DFT results

PBEsol run on ReS2TaTe2 (Imm2, no. 44), (010) biaxial strain, ε = -1.5% finished: volume = 22 Å³/atom
PET-OMat-S (machine-learned potential) run on ordered Pb2ZnSe0.5Te2.5 (Pm, no. 6), ε_[100] = -1%, uniaxial finished: volume = 34 Å³/atom
MEAM (force field) run on Al2CoNi (Cmmm, no. 65), (001) biaxial strain, ε = +1% (remark: doubtful: it relaxed to a cell whose proportions differ from the given one's by over 8%) finished: volume = 12 Å³/atom
PBEsol run on HgGa2S4 (Ama2), +2.4% biaxial strain in the (001) plane finished: volume = 23 Å³/atom; vs experiment: unstrained HgGa2S4 (I-4): volume = 22.21 Å³/atom (diffraction)
PET-MAD-S 1.6 (machine-learned potential) run on CsCl-type LiPb finished: volume = 22 Å³/atom; vs experiment: volume = 21.84 Å³/atom (diffraction)
r2SCAN run on D022 Al3V finished: volume = 14 Å³/atom
r2SCAN run on ordered Nb0.5Ta0.5Al5 (R-3, no. 148) finished: volume = 16 Å³/atom
MACE-MPA-0 (machine-learned potential) run on Al2GaSb3 (Imm2, no. 44), ε_[010] = -1%, uniaxial finished: volume = 30 Å³/atom
r2SCAN+D3(BJ) run on ordered GaTe0.25Se0.75 (P2/m, no. 10), (001) biaxial strain, ε = +1.5% finished: volume = 27 Å³/atom
GFN1-xTB (tight binding) run on C4Si3Ti (P3m1, no. 156), (0001) biaxial strain, ε = -0.8% finished: volume = 11 Å³/atom
PET-OMat-S (machine-learned potential) run on TiZn2 Laves phase, (0001) biaxial strain, ε = -3% finished: volume = 15 Å³/atom; vs experiment: unstrained TiZn2 (P63/mmc): volume = 15.19 Å³/atom (diffraction)
PBE run on CoFeMnPt (Pmmm, no. 47) finished: volume = 13 Å³/atom